Calculated properties

Formula & Space group & System & Theory & Remark & Result & experiment \\
\hline
AlCa2Ir2 & Immm & uniaxial strain ε = -1.5% along [001] & r²SCAN & - & lattice constant a 3.979 Å; lattice constant b 5.711 Å; lattice constant c 8.934 Å; density 8.041 g/cm³; mean distance to the nearest neighbour 2.713 Å; shortest distance from Ir to its first shell of neighbours 2.522 Å & - \\
Ba2BrGaO3 & P4/nmm & under 9 GPa pressure & DFT-LDA & - & theoretical band gap 1.98 eV & - \\
BiGdLaO2 & P4/mmm & - & MACE-MPA-0 (machine-learned potential) & - & shear modulus (Hill average) 26.22 GPa; Young's modulus (Hill average) 68.46 GPa; elastic constant C11 108.1 GPa; elastic constant C12 62.26 GPa; elastic constant C13 31.72 GPa; elastic constant C33 78.37 GPa & - \\
ordered CuIn0.5Al0.5Se2 & C2 & - & r2SCAN0 & - & theoretical band gap 2.43 eV & - \\
Pd4Si3Sr2 & I-4m2 & - & r²SCAN & - & formation energy -0.70 eV/atom & - \\
Al2FePt & P4/mmm & - & r2SCAN-L & - & formation energy -0.67 eV/atom & - \\
Cl6FeTl & R-3 & parallel spins & r²SCAN & - & magnetic moment 0.62 μB/atom & - \\
C6H6BIO2 & P-1 & at 0.5 GPa & DD-r2SCANH & - & theoretical smallest direct gap 5.770 eV & - \\
BiFe2Pd9 & I4/mmm & under 5 GPa pressure & GGA-PBEsol & not the ground state & lattice constant a 5.493 Å; lattice constant c 23.20 Å; density 12.13 g/cm³; mean distance to the nearest neighbour 2.700 Å; shortest distance from Bi to its first shell of neighbours 2.747 Å; longest distance from Bi to its first shell of neighbours 2.794 Å & - \\
GeOSr3 & Pnma & - & evGW0@r2SCAN & doubtful: the k-mesh, or the interpolation on it, may be too coarse & theoretical band gap 0.83 eV & - \\
SrMgIn2Ga2 & P-3m1 & - & DFT-LDA & - & density of states within about 0.2 eV of the Fermi level 0.478 states/eV per atom & - \\
Ni3Pd4Sn2 & C2/m & - & GGA-PBEsol & - & density of states within about 0.2 eV of the Fermi level 0.792 states/eV per atom & - \\
Li2GeSe3 & Cm & - & MACE-MPA-0 (machine-learned potential) & - & bulk modulus 20 GPa & - \\
Mg3Se8V2 & R-3m & - & LAK & - & electron effective mass 1.02 m_e & - \\
AgPdSn6 & R-3 & - & BLYP & - & density of states within about 0.2 eV of the Fermi level 0.457 states/eV per atom & - \\
2H-Au & - & - & DFT-LDA & - & volume 16.9 Å³/atom & volume = 17.77 Å³/atom (diffraction) \\